First-principles data

| Crystal | Space group | Method | Result | expt. |
|---|---|---|---|---|
| Na2Al2O7B2 | P312, no. 149 | DFT-r2SCAN | volume 11.8 Å³ per atom | Na2Al2O7B2 (P-31c): volume = 11.78 Å³/atom (diffraction) |
| GaKGeS4 | C2, no. 5 | r2SCAN+rVV10 | net magnetic moment 0.00 μB per atom | - |
| Al2Ag6Ge2O9 | P1, no. 1 | DFT-r2SCAN | volume 14.7 Å³ per atom | - |
| CsCl | P-6m2, no. 187 | r2SCAN+rVV10 | formation energy -2.29 eV per atom | CsCl (Pm-3m): formation enthalpy = -2.295 eV/atom (compiled standard enthalpy) |
| CuFeF6 | R-3 | DFT-r2SCAN | largest atomic moment 3.82 μB; magnetisation 0.36 T; lead of parallel spins over the best other order 88 meV per magnetic atom | - |
| MoSrO4 | I41/amd, no. 141 | DFT-r2SCAN | shear modulus 22.7 GPa; Young's modulus 61 GPa | MoSrO4 (I41/a): shear modulus = 33.4 GPa (Hill average from single-crystal elastic constants, ultrasonic pulse), Young's modulus = 87 GPa |
| scheelite-type MoBaO4 | I41/a, no. 88 | DFT-PBE | density 4.77 g/cm³; energy above competing phases -149 meV/atom; cohesive energy 6.03 eV/atom | density = 4.975 g/cm³ (298 K) |
| CsPbO(CO3) | P1 | DFT-r2SCAN | volume 17.8 Å³ per atom | - |
| SiAs2S5 | P-421m | r2SCAN+D4 | net magnetic moment 0.00 μB per atom | - |
| Fe2PoO5 | P4/mmm, no. 123 | r2SCAN+U | volume 13.9 Å³ per atom | - |
| ZrMgLiN2 | P3m1, no. 156 | DFT-r2SCAN | net magnetic moment 0.00 μB per atom | - |
| Al2NaF7 | Pmmn, no. 59 | r2SCAN+rVV10 | shear modulus 30.1 GPa; Young's modulus 77.8 GPa | - |
| IrCoSr2O6 | I4/m, no. 87 | DFT-r2SCAN | density 7.21 g/cm³; cohesive energy 5.21 eV/atom; states at Fermi level 0.305 per eV per atom | - |
| Cs5AuAs2 | R-3m | HSE06, on r2SCAN+rVV10's cells | HSE06 gap's slope with pressure -93.3 meV per GPa | - |
| CrLaN2 | Fdd2, no. 43 | DFT-r2SCAN | formation energy -0.95 eV per atom | - |
| WNa2O4 | Fd-3m, no. 227 | r2SCANh | calculated band gap 6.67 eV | - |